| compound | symmetry | system | lab value | method | volume [Å³/atom] |
|---|---|---|---|---|---|
| Cs7Sm2Zn7 | P-3m1 | - | - | DFT (r2SCAN) | 59.9 |
| Li2Co2SnS5 | C2 | - | - | DFT (r2SCAN) | 20.3 |
| Ti2ClF5 | Cm | - | - | r2SCAN+U | 17.1 |
| ScMn2 Laves phase | - | spin polarisation off | - | DFT (r2SCAN) | 13.6 |
| protactinium indium germanide Pa2InGe2 | P4/mbm | - | - | DFT (r2SCAN) | 22.6 |
| strontium thorium sulfide Sr2ThS3 | P63/mmc | - | - | r2SCAN+rVV10 | 25.6 |
| α-NaMnO2 | - | - | volume 10.70 Å³/atom (diffraction) | DFT (PBE) | 10.8 |
| sodium strontium ruthenium oxide NaSrRu2O6 | I4/mmm | - | - | DFT (r2SCAN) | 11.6 |
| aluminum chromium oxide Al3CrO6 | R32 | - | - | r2SCAN+U | 8.8 |
| CaCu4P2 | P42/mnm | - | - | DFT (r2SCAN) | 14.2 |
| FeRhO3 | R-3 | - | - | r2SCAN+U | 10.5 |
| Ti-Ni-Rh-In compound Ti5Ni7Rh2In5 | C2 | spin polarisation off | - | DFT (r2SCAN) | 14.9 |
| Mn-Ni-Be-Tl compound Mn3Ni4Be2Tl | I4/mmm | - | - | r2SCAN+rVV10 | 12.7 |
| Mn3Cl8 | R-3m | - | - | r2SCAN+rVV10 | 22.6 |
| Hf3Au | Pm-3n | - | - | DFT (PBE) | 20.5 |
| Mn-Pd-Hg compound MnPdHg8 | I4/mmm | - | - | DFT (r2SCAN) | 24.6 |
| ordered K2Cd0.5Zn0.5S2 | I222 | - | - | r2SCAN+rVV10 | 27.0 |
| Os3Al2Ge3 | P-1 | - | - | DFT (r2SCAN) | 15.1 |
| LiLuRhPt | F-43m | - | - | DFT (r2SCAN) | 16.2 |
| Cs2AgAsI6 | P-3m1 | - | - | r2SCAN+rVV10 | 40.0 |
| BH3 | P63/m | - | BH3 (P21/c): volume 9.92 Å³/atom (diffraction) | r2SCAN+rVV10 | 9.3 |
| calcium magnesium telluride CaMg3Te4 | I-42m | - | - | HSEsol | 35.5 |
| AgBi3Te3S2 | C2/m | - | - | DFT (PBE) | 31.1 |
| neodymium copper silicide NdCuSi | P63/mmc | - | volume 20.01 Å³/atom (diffraction) | DFT (r2SCAN) | 20.3 |